Computed values

r2SCAN+rVV10 run on cubic Hf6AgHg in Pm-3, No. 200 finished: bulk modulus B = 123 GPa
r2SCAN+rVV10 run on cubic ordered Cs0.25Rb0.75CdCl3 in Im-3, No. 204, (310) facet (remark: perhaps lowered by a distortion) finished: surface energy per unit area = 0.40 J/m2
HSE06 run on wurtzite-derived zinc silicon nitride finished: volume = 10.3 Å³/atom
r2SCAN+rVV10 run on pure-silica chabazite (SiO2), (10-11) facet finished: surface energy per unit area = 1.04 J/m2; vs experiment: SiO2 (quartz, P3121): surface energy 0.5 J/m² ((10-11) face, 77 K)
r2SCAN, against HSE06's band edges run on monoclinic neodymium tantalate (NdTaO4) in P2_1/c, No. 14, O vacancy (V_O) (remark: 4f levels left out) finished: oxygen vacancy donor level below the conduction band minimum = 0.89 eV, distance of the deepest charge transition level from the closer band edge = 1.28 eV
r2SCAN run on trigonal Y2ZrC2 in P-3m1, No. 164 finished: density = 5.20 g/cc, E_coh = 6.45 eV per atom, density of states at the Fermi energy = 0.257 per eV per atom
the study of doping limits (r2SCAN+rVV10, against HSE06's band edges) run on wurtzite aluminum antimonide finished: Fermi-level limit for hole doping, measured upward from the top of the valence band = -0.72 eV, upper limit of the Fermi level under n-type doping, measured down from the CBM = -0.01 eV
the study of a defect (r2SCAN, against HSE06's band edges) run on orthorhombic B2AsP in Pna2_1, No. 33, H in an interstitial position (H_i) finished: ΔEf of the defect at midgap under optimal growth conditions for its formation = 2.85 eV
HSE06 run on B1 strontium oxide (remark: or more) finished: minimum same-k energy spacing from the lowest conduction band to the next near the conduction band minimum in HSE06 = 3 eV
r2SCAN run on orthorhombic Ti3(CN2)N3 in Pmmm, No. 47 finished: E_form = -1.20 eV per atom
r2SCAN run on monoclinic Nb24C19O in P2, No. 3, without spin polarization finished: E_form = -0.74 eV per atom
derived from HSE06, and from the study of self-trapping (r2SCAN, with the carrier's self-interaction removed), with any spin-orbit correction run on hexagonal Sr5V3O13 in P-6, No. 174 finished: calculated bandgap with any SOC correction, minus the depth of the hole polaron level = 1.52 eV
PBEsol run on hexagonal Yb5(PO4)3(OH) in P6_3, No. 173 finished: Hubbard-I f-to-conduction-band excitation energy = 2.7 eV
HSE06 run on rhombohedral CsY3Hf2O9 in R-3m, No. 166 finished: calculated Eg^dir = 4.28 eV
HSE06 run on tetragonal Nb4Co5Sb5 in I-4, No. 82 finished: calculated band gap = 1.49 eV
HSE06 run on tetragonal Li2CdGeO4 in I-42m, No. 121 finished: calculated Eg^dir = 4.14 eV, calculated Eg^SOC = 3.97 eV, density = 4.73 g/cc, formation energy with respect to competing phases = 15 meV atom⁻¹
r2SCAN run on MnP-type platinum silicide finished: E_form = -0.69 eV per atom; vs experiment: formation enthalpy -120 kJ/mol (298.15 K)
HSE06 run on cubic Sr3GeO5 in Pa-3, No. 205 finished: calculated Eg^dir = 5.27 eV
r2SCAN run on rhombohedral Mg4TiGe3O12 in R-3, No. 148 finished: shear elastic modulus = 102 GPa, Young's modulus = 258 GPa
r2SCAN run on Ba18Bi11O44(PO4) in P1 finished: shear elastic modulus = 21 GPa, Young's modulus = 55 GPa
r2SCAN run on rhombohedral CsYSc4Zr2N8 in R-3m, No. 166 finished: percentage of total facet area from the dominant form in the equilibrium morphology = 84 %, degree of elongation of the equilibrium particle shape = 1, Wadell sphericity of the Wulff polyhedron = 0.43
r2SCAN run on trigonal Sr8Zn15SiP16 in P3m1, No. 156, (10-11) facet finished: surface energy per unit area = 0.44 J/m2
r2SCAN run on monoclinic potassium ditungstate (K2W2O7) in P2_1/c, No. 14 finished: mean surface energy of the equilibrium morphology = 0.38 J/m2, percentage of total facet area from the dominant form in the equilibrium morphology = 51 %, equilibrium morphology flatness = 2.28, degree of elongation of the equilibrium particle shape = 1.19, Wadell sphericity of the Wulff polyhedron = 0.80, nanoparticle formation energy (size 5 nm) = -2.344 eV per atom
r2SCAN run on hexagonal CaBe3O4 in P-62c, No. 190 finished: density = 2.79 g/cc, formation energy with respect to competing phases = 77 meV atom⁻¹, E_coh = 6.05 eV per atom
r2SCAN+U run on monoclinic Cu2ScO4 in C2/c, No. 15 finished: magnetization M = 0.00 μ_B/atom
r2SCAN run on W4Ga2C3 in P63/mmc finished: magnetization M = 0.00 μ_B/atom
r2SCAN+rVV10 run on α-molybdenum ditelluride finished: calculated band gap = 0.87 eV; vs experiment: band gap 0.85 eV (ionic gate spectroscopy)
r2SCAN+rVV10 run on cubic HgIn2O4 in Fd-3m, No. 227 finished: bulk modulus B = 147 GPa
r2SCAN run on trigonal Ag2Ti8N9 in P-3m1, No. 164 finished: E_form = -1.60 eV per atom
HSE06 run on HfSi2N4 in P-3m1 finished: magnetization M = 0.00 μ_B/atom
r2SCAN+rVV10 run on cubic RbMoO3 in Pm-3m, No. 221 finished: shear elastic modulus = 138 GPa, Young's modulus = 338 GPa
r2SCAN run on monoclinic CuGa2O2(AsO4) in C2/c, No. 15, (021) facet finished: ionization potential (IP) = 6.18 eV